Calculated properties

A-type La$_2$O$_3$, biaxially strained by -3% in the (0001) plane / GGA-PBEsol / a: 3.787 Å / lattice constant c: 6.269 Å / crystal density: 6.946 g/cm^3 / mean nearest-neighbour distance: 2.374 Å / shortest O–neighbor distance in the first coordination shell: 2.299 Å / longest O–neighbour distance in the first coordination sphere: 2.676 Å; vs experiment: unstrained La2O3 (P-3m1): a = 3.93, c = 6.12 Å (powder X-ray diffraction), density = 6500 kg/m³, or 6.5 g/cm³
monoclinic ZrMo$_2$O$_8$ (C2/c, no. 15), biaxially strained by -1.5% in the (010) plane / GGA-PBE / a: 11.26 Å / b: 8.277 Å / lattice constant c: 7.443 Å / crystal density: 4.660 g/cm^3 / mean nearest-neighbour distance: 1.832 Å / shortest O–neighbor distance in the first coordination shell: 1.679 Å; vs experiment: ZrMo2O8 (C2/c): a = 11.433, b = 7.935, c = 7.46 Å (single crystal, single-crystal diffraction, on the paper's own axes); unstrained ZrMo2O8 (monoclinic, C2/c): density = 4.771 g/cm³ (powder, X-ray density, X-ray diffraction)